DFT results

When hcp rhenium is calculated with rSCAN, the calculated VBM–CBM gap is 0.0 eV. Experimentally, it has a band gap of 0 eV (a metal, no gap).
When B1 zinc oxide is calculated with PBE, the calculated VBM–CBM gap is 0.8 eV. When ZnO (hexagonal) is measured, the band gap is 3.44 eV (direct, at low temperature).
We ran SCAN on ordered Mg0.75Zn0.25O [I4/mmm] and found that its calculated VBM–CBM gap is 3.2 eV.
When zinc-blende aluminum antimonide (at 0.5 GPa) is calculated with GW (G0W0 from PBE), the calculated VBM–CBM gap is 1.7 eV. In experiments on AlSb (sphalerite, F-43m) at ambient pressure, the band gap is 1.6 eV (298 K).
When TiSiC2 [P-4m2] (-1% biaxial strain in the (110) plane) is calculated with r2SCAN, the calculated VBM–CBM gap is 0.5 eV.
We ran PBE on α-lithium aluminate (at 3 GPa) and found that its calculated VBM–CBM gap is 6.4 eV.
When 2H-CuYO2 [P63/mmc] is calculated with LAK, the calculated VBM–CBM gap is 3.0 eV. In experiments on CuYO2 (phase not stated), the optical gap is 3.5 eV.
When SrMg2N2 [P-3m1] (-0.8% biaxial strain in the (0001) plane) is calculated with PBE (remark: doubtful: the cell isn't fully relaxed), the calculated VBM–CBM gap is 1.5 eV.
We ran GW (G0W0 from PBE) on beryllium carbide [Fm-3m] (+1.6% biaxial strain in the (001) plane, other dimensions held) and found that its calculated VBM–CBM gap is 1.7 eV.
We ran HSE06@PBE on cesium iodide [Fm-3m] and found that its calculated VBM–CBM gap is 4.9 eV. In experiments on CsI (Pm-3m), the band gap is 6.2 eV.
When CsBr2F [P4/mmm] (+3% biaxial strain in the (001) plane) is calculated with LDA, the calculated VBM–CBM gap is 1.7 eV.
When InBPSb [R3m] (+1.5% biaxial strain in the (0001) plane) is calculated with HSE06@PBE, the calculated VBM–CBM gap is 1.1 eV.
We ran LDA on SrPd2Si2 [I4/mmm] (on the lattice of SrAg2Si2) and found that its calculated VBM–CBM gap is 0.0 eV.
When ordered Ga0.5Al0.5As [P3m1] (at 2 GPa) is calculated with HSE06, the calculated VBM–CBM gap is 1.7 eV.
When SnGeSSe [R3m] (+1.5% biaxial strain in the (0001) plane) is calculated with revPBE (remark: doubtful: the gap is so narrow that the bands may be crossed or inverted), the calculated VBM–CBM gap is 0.1 eV.
When YMg [R-3m] is calculated with WC, the calculated VBM–CBM gap is 0.0 eV.
When antifluorite lithium oxide (at 4 GPa) is calculated with PBEsol, the calculated VBM–CBM gap is 4.9 eV. When Li2O (Fm-3m) at ambient pressure is measured, the band gap is 8.0 eV (single crystal).
We ran HSE06 on HfPdPb [F-43m] and found that its calculated VBM–CBM gap is 0.5 eV.
When antifluorite magnesium silicide is calculated with SCAN, the calculated VBM–CBM gap is 0.4 eV. Experimentally, it has a band gap of 0.77 eV (antifluorite, 0 K, indirect).
We ran HSE06 on LiCuGa2Te4 [I-4] and found that its calculated VBM–CBM gap is 1.8 eV.
When YTlSe2 [R-3m] is calculated with r2SCAN, the calculated VBM–CBM gap is 1.3 eV.
We ran HSE06@PBE on PbZn2S2Se [I-4m2] and found that its calculated VBM–CBM gap is 1.7 eV.
We ran LDA on Ga2AlP2N [I-4m2] and found that its calculated VBM–CBM gap is 0.6 eV.
We ran PBE on zinc-blende gallium phosphide (+1.5% biaxial strain in the (001) plane) and found that its calculated VBM–CBM gap is 1.4 eV. In experiments on unstrained GaP (zinc blende, F-43m), the band gap is 2.26 eV (indirect).
When B3 aluminum arsenide (-2.25% biaxial strain in the (001) plane) is calculated with HSE06, the calculated VBM–CBM gap is 2.0 eV. Measurements on unstrained AlAs (zinc blende, F-43m) find a band gap of 2.15 eV (300 K, indirect).
When tetragonal BaCu2S2 is calculated with r²SCAN+D4, the calculated VBM–CBM gap is 0.7 eV. In the lab, BaCu2S2 (α, Pnma) shows a band gap of 2.3 eV.
We ran GW (G0W0 from PBE) on 2H-tin disulfide (-1% biaxial strain in the (0001) plane) and found that its calculated VBM–CBM gap is 2.1 eV. As measured, unstrained SnS2 (hexagonal, P-3m1) has a band gap of 2.3 eV.
When rock-salt CaS [Fm-3m] (at 3 GPa) is calculated with PBEsol, the calculated VBM–CBM gap is 2.0 eV. When CaS (Fm-3m) at ambient pressure is measured, the band gap is 4.41 eV.
When perovskite KMgF3 [Pm-3m] (+2.4% biaxial strain in the (001) plane) is calculated with HSE06, the calculated VBM–CBM gap is 9.2 eV.
When InAl2As3 [P3m1] is calculated with LAK, the calculated VBM–CBM gap is 1.5 eV.
When tantalum carbide [P-62m] is calculated with PBEsol, the calculated VBM–CBM gap is 0.0 eV.
We ran HSE06 on ordered Ge0.5Si0.5C [P-6m2] (-2% uniaxial strain along [1-100]) and found that its calculated VBM–CBM gap is 2.2 eV.